Compound & Space group & Method & Formation energy from the elements [eV/atom] & experimental value \\
\hline
rutile GeO2 & P42/mnm & GGA-PBEsol & -1.75 & formation enthalpy -580.1 kJ/mol (298.15 K) \\
NaSc(SeO3)2 & Pnma & HSE & -1.77 & - \\
orthorhombic perovskite sodium manganese trifluoride & - & r²SCAN & -2.95 & - \\
CaTa4O11 & P6322 & BLYP & -3.11 & - \\
strontium selenate & P21/c & vdW-DF-cx & -1.77 & formation enthalpy -1143 kJ/mol (298 K) \\
LiSAF (LiSAF) & - & B3LYP & -3.92 & - \\
Ti2Ag & I4/mmm & BEEF-vdW, with its ensemble's spread & -0.03 & formation enthalpy -6.901 kJ/mol (powder, direct synthesis calorimetry) \\
layered perovskite strontium pyroniobate & Cmc21 & r2SCAN0 & -3.23 & - \\
Ag3PO4 & P-43n & vdW-DF2 & -1.23 & formation enthalpy -1005 kJ/mol (298 K) \\
Cu3SbSe3 & Pnma & r2SCANh & -0.24 & formation enthalpy -164 kJ/mol, or -0.2428 eV/atom (powder, 298 K, EMF) \\
LuAg2 & I4/mmm & GGA-PBE & -0.32 & - \\
Cs3Cu2I5 & Pnma & r2SCAN, corrected for spin-orbit coupling & -1.16 & - \\